Calculated properties

crystal, space group, case, functional, remark, result, measured
Rb2Mg2SbBi, P4mm, -, PBE+D3(BJ), -, calculated minimum direct band gap 0.877 eV, -
rutile O2Sn, P42/mnm, +3.6% (001) biaxial strain, rigid-ion Morse (force field), -, volume 12.6 Å^3/atom, unstrained O2Sn (P42/mnm): volume 11.91 Å³/atom (diffraction)
Hf2MoN5Ti2, R3m, -, TPSS, doubtful: it includes the strain energy of another functional's geometry, ΔH_f -1.48 eV per atom, -
BaAg2S2, P-3m1, -3% biaxial strain in the (10-10) plane, HSE06@PBE, -, calculated minimum direct band gap 2.000 eV, -
Ba2O6SnTi, P4/mmm, +1% (100) biaxial strain, PET-OMat-S+D3(BJ) (machine-learned potential), -, strain-induced change in total energy 2.660 meV per atom; ⟨σ_∥⟩ (tension positive) 3.067 GPa, -
CHf2N, C2/m, "chemically ordered, C2/m", LDA, doubtful: it includes the strain energy of another functional's geometry, ΔH_f -1.64 eV per atom, -
GaInO6Sc2, R3, -, PBE, doubtful: it includes the strain energy of another functional's geometry, ΔH_f -2.55 eV per atom, -
Fe2Ge5Hf2Ti2, Ibam, -, PBE, -, a-axis lattice constant 8.058 Å; unit-cell edge length b 16.58 Å; unit cell dimension c 5.176 Å, -